Cr16V5Ti3 (#215) by SCAN+rVV10 (remark: doubtful: it includes the strain energy of another functional's geometry) → formation energy from the elements 0.1 eV/atom
In6Rh (#123) by DFT-PBEsol → formation energy from the elements -0.1 eV/atom
Ag4ScY (#123) by PET-OMAD-S (machine-learned potential) → formation energy from the elements -0.3 eV/atom
ZrSe2Br2 (#2), 2D sheet, 1-layer slab by SCAN+rVV10 (remark: doubtful: it includes the strain energy of another functional's geometry) → formation energy from the elements -1.3 eV/atom
Bi4S3O3 (#9) by DFT (r2SCAN) (remark: doubtful: it includes the strain energy of another functional's geometry) → formation energy from the elements -0.8 eV/atom
NbMo2TiTe4Se4 (#6) by r2SCAN+rVV10 → formation energy from the elements -0.6 eV/atom
Cu8Pt3NiCo2 (#5) by MACE-MPA-0 (machine-learned potential) → formation energy from the elements 0.0 eV/atom
Zr2TiIr2In3 (Amm2) by MACE-MPA-0 (machine-learned potential) → formation energy from the elements -0.6 eV/atom
Pt3Ti2ZrSi3 (#156) by SevenNet-0 (machine-learned potential) → formation energy from the elements -1.0 eV/atom
Al3Rh2Nb (#123) by PET-OMat-S (machine-learned potential) → formation energy from the elements -0.8 eV/atom
Ga2ZnSe3Te (#5) by PET-OMat-S (machine-learned potential) → formation energy from the elements -0.6 eV/atom
AcAt3 (P63/m) by DFT (r2SCAN) → formation energy from the elements -1.9 eV/atom
Pd2In (C2/m) by DFT-PBEsol → formation energy from the elements -0.5 eV/atom; vs observed: Pd2In (Pnma): formation enthalpy -0.6261 eV/atom (powder, 320 K, liquid-tin solution calorimetry)
ordered GeSb2S0.5Te3.5 (#6), 2D sheet, 1-layer slab by MS1 (remark: doubtful: it includes the strain energy of another functional's geometry) → formation energy from the elements -0.1 eV/atom
CuCr2Ti2Te8 (#44) by SevenNet-l3i5 (machine-learned potential) → formation energy from the elements -0.4 eV/atom
RuCr3V4 (#47) by DFT-PBEsol → formation energy from the elements -0.2 eV/atom
GaAgP2SeS5 (#1) by rev-vdW-DF2 → formation energy from the elements -0.4 eV/atom
Pd2LaCaAs2 (#164) by DFT (r2SCAN) → formation energy from the elements -1.3 eV/atom
RuMo2V3 (#123) by MACE-MPA-0 (machine-learned potential) → formation energy from the elements -0.2 eV/atom
Pd4Pt4Mg (#139) by DFT (LDA) (remark: doubtful: it includes the strain energy of another functional's geometry) → formation energy from the elements -0.3 eV/atom
ordered Mg0.8Zn0.2S0.2Te0.2Se0.6 (#1) by DFT-PBEsol → formation energy from the elements -1.0 eV/atom
ScSeS (#2) by hybrid DFT (HSE06) → formation energy from the elements -1.7 eV/atom
WNb3Ta3 (#8) by DFT (r2SCAN) → formation energy from the elements 0.0 eV/atom
Al3GaN3As (#156) by r2SCAN+D3(BJ)-ATM → formation energy from the elements -0.8 eV/atom